Q: What does DFT-r2SCAN give for tetragonal SiC3 (P-4m2)?
A: The volume is 8.0 Å³ per atom.

Task: estimate the PET-OMAD-S (machine-learned potential) result for tetragonal AlAg (P4/mmm) (1 + 1 superlattice).
Answer: volume 16.1 Å³ per atom
When AlAg (R-3m) is measured, the volume is 17.18 Å³/atom (diffraction).

Q: What does DFT-PBE give for ZrTiCr2N4 (P4/mmm) (1 + 1 superlattice)?
A: The volume is 10.1 Å³ per atom.

Q: What does PET-OMat-S (machine-learned potential) give for tetragonal Hf2Zn (I4/mmm)?
A: The volume is 19.7 Å³ per atom.

Task: estimate the GFN1-xTB (tight binding) result for monoclinic ordered Al0.5Ga0.5P0.25As0.5Sb0.25 (Cm) (2 + 2 superlattice).
Answer: volume 23.5 Å³ per atom

Q: What does DFT-PBEsol give for BiScO3 (R3c)?
A: The volume is 13.5 Å³ per atom.
As measured, BiScO3 (C2) has a volume of 13.73 Å³/atom (diffraction).

Q: What does DFT-PBE give for Ni2GeSi (P21/m)?
A: The volume is 13.0 Å³ per atom.

Task: estimate the PET-MAD-S 1.6 (machine-learned potential) result for ScAlB2N4 (P3m1) (3 + 3 superlattice).
Answer: volume 9.1 Å³ per atom